First-principles data

PBE gives Ta2NbN3 (No. 8) (biaxially strained by -2.4% in the (001) plane, cell otherwise fixed) a near-Fermi-level density of states (DOS, window half-width ≈ 0.2 eV) of 0.053 states/eV per atom, a strain energy of 34.46 meV per atom and a mean biaxial stress (tension positive) of -22.03 GPa. vdW-DF-cx gives ThCr2Si2-type Co2TlS2 (remark: doubtful: it includes the strain energy of another functional's geometry) a ΔE_f of -0.51 eV per atom. Experiment gives InSb (F-43m) a density of 5.775 g/cm³ (298 K). PBEsol predicts that NaCl-type indium antimonide has a theoretical density of 7.147 g/cm³, an avg. NN distance r_NN of 3.018 angstrom, a cell parameter a of 6.036 angstrom and an average nearest-neighbor distance at the 6-coordinate Sb site of 3.018 angstrom. PBEsol predicts that a sheet of ZrSeTe (remark: doubtful) has an EA of 5.21 eV. PBE gives HgZnS2 (P63mc) (at 3 GPa) a m_e* of 0.07 m_0. Measurements on unstrained CuRhO2 (R-3m) find a = 3.08, c = 17.09 Å. PBE gives 3R-CuRhO2 (+3.6% equibiaxial strain in (0001)) a cell parameter a of 3.235 angstrom, a c of 16.70 angstrom, a theoretical density of 6.532 g/cm³, an avg. NN distance r_NN of 1.905 angstrom, a shortest bond length from O to its first coordination sphere of 1.843 angstrom and a d_max from O to its first coordination shell of 2.091 angstrom. HSE06@PBE predicts that cubic CsPbBr3 (Pm-3m) (+2% uniaxial strain along [110]) has a calculated lowest direct bandgap of 1.948 eV. revPBE gives HfZrMo4N6 (C2/m) a near-Fermi-level density of states (DOS, window half-width ≈ 0.4 eV) of 0.497 states/eV per atom. PBE gives CuAu-ordered GaAlAs2 (remark: without LO-TO splitting) an ω_max(Γ) of 358 cm⁻¹. PBE gives Ag2Tl2AsCl (No. 31) (uniaxial ε_[001] = +2%, ε_⊥ = 0) a near-Fermi-level density of states (DOS, window half-width ≈ 0.4 eV) of 0.123 states/eV per atom, a strain energy of 1.068 meV per atom and a stress along the uniaxial loading direction (positive for tension) of 0.676 GPa. PBE+D4 predicts that In6PAs5 (Pm) (+4.5% shear strain between [001] and [100]) has a strain energy of 3.872 meV per atom and a shear component of the stress tensor of 0.979 GPa. PBEsol+U gives Mn2Ta2O7 (No. 227) (remark: not the ground state) a magnetic moment of 0.91 μB per atom. PET-OMat-S (machine-learned potential) gives CoNiPAs (Pmm2) a volume per atom of 13.1 A^3/atom. MACE-MPA-0+D3(BJ) (machine-learned potential) predicts that CsAgO (Cmcm) (remark: without LO-TO splitting) has an ω_max(Γ) of 500 cm⁻¹. When GaP (phase not stated) is measured, the band gap is 2.26 eV (indirect, approximate). GW (G0W0 from PBE) predicts that gallium phosphide (No. 166) has a calculated bandgap of 1.28 eV. SevenNet-l3i5 (machine-learned potential) gives AlInCu2 (No. 10) (remark: doubtful: it relaxed to a cell whose proportions differ from the given one's by over 8%) a volume per atom of 15.7 A^3/atom. rVV10 predicts that Sc2InGaSe6 (No. 146) has a calculated lowest direct bandgap of 0.419 eV. AM05 gives Al2NP (No. 156) (+1% equibiaxial strain in (0001)) a frequency of the lowest Γ-point optical mode (negative values denote imaginary frequencies) of 145.9 cm⁻¹. RPBE gives MoGeSi (I4mm) (+1.6% biaxial strain in the (001) plane) (remark: doubtful: the average over energy may be far from the value at the Fermi level itself, and can even change the other way) a near-Fermi-level density of states (DOS, window half-width ≈ 0.2 eV) of 0.137 states/eV per atom. PET-OMat-S (machine-learned potential) gives AgFeC2O6 (No. 148) (remark: not the ground state) a bulk modulus B_0 of 78 GPa. r²SCAN gives Co2Ni2GeSi3 (No. 6) a near-Fermi-level density of states (DOS, window half-width ≈ 0.2 eV) of 0.311 states/eV per atom. SCAN predicts that Fe2Pt3Ni3 (No. 25) (+0.8% equibiaxial strain in (001)) has a magnetic moment of 1.28 μB per atom. PBE predicts that LiMg (No. 187) (-1.5% equibiaxial strain in (10-10)) has a calculated bandgap of 0.00 eV. PBE+U gives Cu4CoO3 (Ima2) a maximum site-projected spin moment of 2.540 μB.